First-principles data

face-centered cubic Rh was studied in CHGNet 0.3.0 (machine-learned potential), where its shear modulus (VRH average) equals 55.78 GPa, its Hill Young's modulus EH equals 154.6 GPa, its elastic constant C11 equals 272.2 GPa, its elastic constant C12 equals 203.1 GPa, its elastic constant C44 equals 76.93 GPa and its Poisson's ratio (Voigt–Reuss–Hill average) equals 0.386. Experiment gives it a shear modulus of 150 GPa (298 K), a Young's modulus of 380 GPa (fcc), a C11 of 412.6 GPa (single crystal, 300 K), a C12 of 194 GPa (fcc, 300 K), a C44 of 184 GPa (fcc, 300 K) and a Poisson's ratio of 0.27.
Within SevenNet-l3i5 (machine-learned potential), CdZnW2O8 in P2, #3 is found to have a shear modulus (VRH average) of 34.00 GPa, a Hill Young's modulus EH of 92.73 GPa, a Poisson's ratio (Voigt–Reuss–Hill average) of 0.364, a polycrystalline longitudinal elastic wave velocity vl of 4.606 km/s, a transverse sound velocity vt of the polycrystalline aggregate of 2.131 km/s and a θD from the mean sound velocity of 308.3 K.
Within DFT (LDA), Sc2AlN3 in P-3m1 is found to have a shear modulus (VRH average) of 166.5 GPa, a Hill Young's modulus EH of 405.6 GPa, an elastic constant C11 of 474.6 GPa, an elastic constant C12 of 133.1 GPa and an elastic constant C13 of 108.6 GPa.
Within PET-OMat-S (machine-learned potential), Al3P2As in Cc, #9 is found to have a shear modulus (VRH average) of 44.13 GPa, a Hill Young's modulus EH of 111.2 GPa, a Γ-point frequency of the computational cell's topmost phonon branch of 421.8 1/cm and a ΔE relative to the Imm2 configuration of -0.448 meV/atom.
Within PET-OMat-S (machine-learned potential), MoCo3 in Pm-3m, #221 (same cell size and shape as NbCo3) is found to have a shear modulus (VRH average) of 101.5 GPa, a Hill Young's modulus EH of 256.8 GPa, an elastic constant C11 of 272.9 GPa, an elastic constant C12 of 137.2 GPa, an elastic constant C44 of 132.9 GPa and a Poisson's ratio (Voigt–Reuss–Hill average) of 0.265.
Within PET-OMat-S (machine-learned potential), RbAu3BrICl2 in P4/mmm, #123 (remark: doubtful: it relaxed to a cell whose proportions differ from the given one's by over 8%) is found to have a shear modulus (VRH average) of 5.19 GPa, a Hill Young's modulus EH of 14.14 GPa, an elastic constant C11 of 77.29 GPa, an elastic constant C12 of 42.25 GPa, an elastic constant C13 of 5.00 GPa and an elastic constant C33 of 4.64 GPa.
Within MACE-MPA-0 (machine-learned potential), MgCd4S5 in R3m, #160 is found to have a shear modulus (VRH average) of 14.82 GPa, a Hill Young's modulus EH of 40.56 GPa, an elastic constant C11 of 73.05 GPa, an elastic constant C12 of 46.23 GPa, an elastic constant C13 of 35.03 GPa and an elastic constant C33 of 85.10 GPa.
Ba2SnNbO6 in P4/mmm, #123 was studied in SevenNet-l3i5 (machine-learned potential), where its shear modulus (VRH average) equals 78.67 GPa, its Hill Young's modulus EH equals 197.2 GPa, its elastic constant C11 equals 260.6 GPa, its elastic constant C12 equals 62.99 GPa, its elastic constant C13 equals 77.76 GPa and its elastic constant C33 equals 242.5 GPa.
Within AM05, TiSiO4 in F-43m, #216 (same cell size and shape as GeSiO4) is found to have a shear modulus (VRH average) of 17.66 GPa, a Hill Young's modulus EH of 50.94 GPa, an elastic constant C11 of 161.8 GPa, an elastic constant C12 of 140.8 GPa and an elastic constant C44 of 25.07 GPa.
Ni3Cu4 in I4/mmm was studied in MACE-MPA-0 (machine-learned potential), where its shear modulus (VRH average) equals 62.28 GPa, its Hill Young's modulus EH equals 164.8 GPa, its elastic constant C11 equals 271.4 GPa, its elastic constant C12 equals 56.84 GPa, its elastic constant C13 equals 133.2 GPa and its elastic constant C33 equals 209.6 GPa.
Within rigid-ion Morse (force field), Ba2CaSn3O9 in P-3m1, #164 is found to have a shear modulus (VRH average) of 90.28 GPa, a Hill Young's modulus EH of 226.8 GPa, an elastic constant C11 of 279.2 GPa, an elastic constant C12 of 94.24 GPa, an elastic constant C13 of 93.40 GPa and an elastic constant C33 of 274.7 GPa.
double perovskite Ba2NiWO6 was studied in DFT-PBEsol, where its shear modulus (VRH average) equals 74.94 GPa, its Hill Young's modulus EH equals 192.3 GPa, its elastic constant C11 equals 228.9 GPa, its elastic constant C12 equals 107.2 GPa, its elastic constant C44 equals 86.13 GPa and its max. atomic spin moment ms equals 1.580 μ_B. Experiment gives Ba2NiWO6 (Fm-3m) an ordered moment of 2.3 μB (perovskite, for Ni, neutron diffraction).